Computed values

[HISS] MgCdPt2In2 [#115]: D(E) averaged from about 0.4 eV below to about 0.4 eV above EF = 0.360 states/eV per atom, ΔH_mix relative to MgPtIn (F-43m) and CdPtIn (F-43m) = -2.901 meV/atom
[MVS] IBr3Cl4 [Pm] (remark: doubtful): reciprocal of the direction-averaged inverse hole effective mass = 0.581 m₀
[PET-OMAD-S (machine-learned potential)] HfTi4ZrN6 [#123]: bulk modulus K = 249 GPa
[PET-MAD-S 1.6 (machine-learned potential)] wurtzite cadmium selenide [#186], under an applied pressure of 1 GPa: average volume per atom = 28.3 A^3/atom; vs experiment: CdSe (P63mc) at ambient pressure: volume = 28.05 Å³/atom (diffraction)